Simulation summary

compound & symmetry & case & functional & remark & result & expt. \\
\hline
LiCu$_6$Au$_{12}$ & R$\bar{3}$, #148 & - & r²SCAN & - & volume 16 Å³/atom & - \\
MgIn$_2$N$_2$ & P6$_3$/mmc, #194 & - & the study of doping limits (r2SCAN, against HSE06's band edges) & - & p-type doping limit above the valence-band top 0.33 eV; n-type doping limit below the conduction-band bottom -0.52 eV; higher doping limit 0.33 eV & - \\
AcGaO3 & Pm-3m & - & r²SCAN & - & magnetic moment 0.0 μB/atom & - \\
Ga2TeS2 & I41md & start: r²SCAN & G0W0 from r2SCAN & - & least direct gap by G0W0 from r2SCAN 3.65 eV; excess of the least direct gap over the band gap by G0W0 from r2SCAN 0.12 eV & - \\
Zr$_3$TiC$_4$(201) surface & Cmmm, #65 & - & r²SCAN & - & work function 4.1 eV & - \\
HfTa$_3$C$_4$ & Pm$\bar{3}$m, #221 & - & r²SCAN & - & surface energy of the lowest termination of the easiest face 1.75 J/m² & - \\
monoclinic Cu2HgSnTe2S2 (1 0 0) & C2, monoclinic & - & r2SCAN+rVV10 & - & semilocal electron affinity 4.63 eV; semilocal ionisation energy 4.75 eV & - \\
Gd$_2$Mo$_2$O$_7$ & Fd$\bar{3}$m, #227 & double counting: following, kelvin: 600 & r2SCAN+DMFT at 600 K, paramagnetic & - & paramagnet's gap by DMFT 0.0 eV; paramagnet's largest lasting local moment along one axis by DMFT 1.70 μB; largest instantaneous local moment along one axis by DMFT 2.15 μB & - \\
KRu$_2$P$_2$ & I4/mmm, #139 & - & r2SCAN+rVV10 & - & magnetic moment 0.0 μB/atom & - \\
Cd$_3$ZnS$_4$ & P$\bar{4}$3m, #215 & - & r2SCANh & - & formation energy -0.9 eV/atom & - \\
Zr3RuO & Cmcm & interstitial Cl & r²SCAN & with one O atom pushed out of its site & volume that one added Cl atom takes up 25.4 Å³ & - \\
Ca$_3$CdTi$_8$F$_{40}$ & Cm, #8 & - & PBE0 & - & magnetic moment 0.0 μB/atom & - \\
Ta$_4$SiTe$_4$(100) surface & Pbam, #55 & - & RPBE & - & adsorption energy of H by RPBE 0.88 eV & - \\
In3AsS2 & Immm & (013) surface & r²SCAN & - & surface energy 0.2 J/m2 & - \\
SnSe3 & P21/m & - & optB86b-vdW & - & volume 28 Å³/atom & - \\
1:2 ordered perovskite barium magnesium niobate & - & - & r²SCAN & - & density 6.18 g/cm³; energy above competing phases -58 meV/atom; cohesive energy 6.30 eV/atom & density = 6.211 g/cm³ (perovskite, theoretical density from lattice constants) \\
La2SnSb & Cmcm & (111) surface & r²SCAN & - & surface energy 0.6 J/m2 & - \\
ScMoO$_4$ & Pbcn, #60 & - & r²SCAN & - & volume 11 Å³/atom & - \\
TeS$_4$O$_{14}$(001) surface & P2$_1$/c, #14 & - & r2SCAN+rVV10 & - & surface energy 0.2 J/m2 & - \\
Sr4Ti3O10 & I4/mmm & ion: Li, by: interstitial, directions: 1 & a search for hops corrected in HSE06 (with a learned potential, which alone relaxed some or all structures) & - & migration barrier for interstitial Li along the easiest path, by HSE06 0.94 eV & - \\
CdIn$_4$P$_4$S(11$\bar{2}$0) surface & R3m, #160 & - & r²SCAN & - & ionization potential 5.5 eV & - \\
calcite-type indium borate & R$\bar{3}$c, #167 & - & HSE & - & bulk modulus in HSE06 174 GPa; shear modulus in HSE06 78 GPa; Young's modulus in HSE06 203 GPa & bulk modulus = 158 GPa (synchrotron powder XRD in a diamond anvil cell at room temperature) \\
K$_2$Fe$_2$O(BO$_3$)$_2$ & P321, #150 & - & r2SCAN+U & - & shear modulus 18 GPa; Young's modulus 49 GPa & - \\
InGa$_3$N$_4$ & Cm, #8 & nickel dopant on a gallium site & the study of a defect (r2SCAN, against HSE06's band edges) & - & defect's formation energy in mid-gap, under the growth that favours it 2.44 eV & - \\